Calculated properties

Sn in P6_3/mmc by r²SCAN -> atomic volume 35.3 Å³ per atom [experiment: Sn (I41/amd): volume = 27.06 Å³/atom (298 K, diffraction)]